Task: estimate the r2SCAN + SOC result for Rb5AuCl4 in I4/mmm.
Answer: spin splitting of the valence band 0.00 meV, linear-in-k valence-band spin-splitting parameter 0.00 eV Å, conduction-band spin splitting Δc 0.00 meV and spin-splitting strength α in the conduction band 0.00 eV Å

Q: What does r²SCAN give for LaCu2SnSb in P4/nmm?
A: The 450 nm reflectance is 51 %, the 550 nm reflectance is 53 %, the 633 nm reflectance is 52 % and the 650 nm reflectance is 52 %.

Task: estimate the r²SCAN result for CaMnOSe in Pnma.
Answer: selenium electric field gradient (Vzz) -4.43 ×10²¹ V/m² and selenium electric field gradient (EFG) asymmetry parameter 0.63

Q: What does r²SCAN give for Nb5CrMn4 in P4/mmm?
A: The magnetic moment is 0.08 μB per atom.

Q: What does r²SCAN give for LaNiSb in P-6m2?
A: The density of states at the Fermi energy is 0.55 per eV per atom.

Q: What does r²SCAN give for Hf2AlGe in P21/m?
A: The intraband plasma frequency is 3.88 eV, the vF,rms is 5.00 ×10⁵ m/s, the ρλ is 17.0 ×10⁻¹⁶ Ω m², the plasma frequency along the direction where it is lowest is 2.92 eV, the maximum plasma energy ħω_p is 5.06 eV and the electrical resistivity times electron mean free path (ρ·λ) for transport along the best axis is 10.1 ×10⁻¹⁶ Ω m².

Q: What does r²SCAN give for U3Fe2C5 in I4/mmm?
A: The absorptive part ε2 of the interband dielectric function averaged from 800 to 2500 nm is 27.

Task: estimate the r2SCAN+U result for VO2 in C2/m.
Answer: bulk modulus 165 GPa
Experimentally, VO2 (monoclinic M1, P21/c) has a bulk modulus of 194 GPa (single crystal, 300 K, single-crystal XRD equation of state).

Q: What does r2SCAN+U give for MnPa2MoO8 in I-4m2?
A: The valence-band effective DOS at 300 K is 3.1e+19 cm^-3, the splitting between the top valence band and the next same-spin band is 0.36 eV and the energy separation between the spin-up and spin-down valence-band maxima is 0.79 eV.

Task: estimate the r²SCAN result for Ca5As3H in P63/mcm.
Answer: arsenic electric field gradient (Vzz) 3.68 ×10²¹ V/m², arsenic electric field gradient (EFG) asymmetry parameter 0.96, As quadrupolar coupling magnitude 27.6 MHz, highest zero-field quadrupole resonance frequency of the As nuclei 15.8 MHz, hydrogen electric field gradient (Vzz) 0.054 ×10²¹ V/m² and hydrogen electric field gradient (EFG) asymmetry parameter 0.00

Q: What does r2SCAN+rVV10 give for C18H24K2O8S2 in P-1?
A: The elastic modulus c45 is -1.7 GPa, the elastic modulus c46 is 2.1 GPa and the elastic modulus c56 is -1.6 GPa.

Q: What does r²SCAN give for ZrAu2 in P6/mmm?
A: The σ_abs/V for a small spherical nanoparticle in water at λ = 400–700 nm is 14 μm²/μm³ and the σ_abs/V for a small spherical nanoparticle in water at λ = 700–1350 nm is 5.3 μm²/μm³.

Q: What does r²SCAN give for SrPd4SnP2 in P4/mmm?
A: The bulk modulus is 117 GPa.

Task: estimate the r2SCAN+rVV10 result for C3H8ClNO4 in P21/c.
Answer: effective mass of holes at 3° to the c-axis 5.3 mₑ and hole effective mass along [010] 8.4 mₑ

Task: estimate the HSE06 result for Rb3SiF7 in P4/mbm.
Answer: calculated VBM–CBM gap 8.06 eV

Task: estimate the r²SCAN result for Ti8V2Co in C2/m.
Answer: density of states at the Fermi energy 0.79 per eV per atom